DFT results

According to PBE+D3(BJ), W3MoSe8 (space group No. 25) (+2.4% [010] uniaxial strain) has a theoretical band gap E_g of 0.94 eV.
According to WC, RuCo2IrSi8 (space group No. 160) has an electronic density of states near the Fermi level (within about 0.4 eV) of 0.378 states/eV per atom.
According to DFT-PBEsol, Sr2RuNbO6 (space group No. 12) (-2% [010] uniaxial strain) has an electronic density of states near the Fermi level (within about 0.2 eV) of 0.331 states/eV per atom, a spin polarization P close to the Fermi level of -71.86 %, a largest on-site spin moment of 0.749 μ_B, a total energy per atom referenced to zero strain of 3.198 meV per atom and a uniaxial stress (tension positive) of -3.982 GPa.
According to DFT-PBE, GeSiO4 (space group I-4) (+0.75% biaxial strain in the (001) plane) has a theoretical band gap E_g of 4.60 eV.
At the rVV10 level, cubic PbZrO3 (space group Pm-3m) shows a bulk modulus K of 158 GPa. Measurements on PbZrO3 (orthorhombic (I), Pbam) find a bulk modulus of 154 GPa (K0' fixed at 4, Birch-Murnaghan fit, X-ray diffraction).
At the DFT (LDA) level, Mo3Ag (space group No. 223) shows a formation enthalpy of 0.34 eV per atom.
According to PET-MAD-S 1.6 (machine-learned potential), WMo2Si6 (space group No. 21) ((001) in-plane biaxial strain of -3%) has a volume per atom of 12.7 Å^3/atom.
According to DFT-HSE06, TiO2 (space group No. 137) (fixed HfO2 cell) has a theoretical band gap E_g of 3.17 eV. As measured, unstrained TiO2 (anatase, I41/amd) has a band gap of 3.2 eV (bulk).
According to r2SCAN+D3(BJ), Mg3P2 (space group No. 164) has a bulk modulus K of 69 GPa.
According to DFT (LDA), Al3As2Sb (space group No. 156) ((10-10) in-plane biaxial strain of +1.5%) has a m_h* (harmonic average over directions) of 0.227 m0, a total energy per atom referenced to zero strain of 4.572 meV per atom and an average in-plane stress (tensile positive) of 1.977 GPa.
At the DFT-PBE level, cubic AlSb ((001) in-plane biaxial strain of -4.5%) shows a frequency of the lowest Γ-point optical mode (negative values denote imaginary frequencies) of 315.8 cm-1, an orientationally averaged electronic relative permittivity ε_r,∞ of 11.77 and a n_avg (long-wavelength limit, mean over directions) of 3.431. Experiment gives unstrained AlSb (F-43m) a refractive index of 3.4 (approximate). Experiment gives unstrained AlSb (cubic, F-43m) an electronic permittivity of 10.24.
At the DFT-PBEsol level, beta-Ge3N4 (space group No. 176) (-1.5% [1-100] uniaxial strain) shows a total energy per atom referenced to zero strain of 1.855 meV per atom and a uniaxial stress (tension positive) of -3.065 GPa.
According to DFT (LDA), ZrPdSe4 (space group No. 10) (+2.4% [001] uniaxial strain) has an electronic density of states near the Fermi level (within about 0.2 eV) of 0.298 states/eV per atom, a total energy per atom referenced to zero strain of 1.917 meV per atom and a uniaxial stress (tension positive) of 1.288 GPa.
According to CHGNet 0.3.0 (machine-learned potential), VCoSi (space group Pnma) (-1% biaxial strain in the (100) plane) has a volume per atom of 12.0 Å^3/atom. In the lab, unstrained VCoSi (Pnma) shows a volume of 12.23 Å³/atom (293 K, diffraction).
According to DFT-PBEsol, Mo4InSe8 (space group No. 216) (+3% [110] uniaxial strain, lateral dimensions fixed) (remark: doubtful: the cells may differ in a second way, such as a distortion that only some of them made, so their differences needn't come from the stated change) has a largest on-site spin moment of 0.199 μ_B, a total energy per atom referenced to zero strain of 3.418 meV per atom and a uniaxial stress (tension positive) of 3.219 GPa.
At the DFT-PBEsol level, FeCoB (space group No. 69) shows a magnetic moment per atom of 0.91 Bohr magnetons per atom.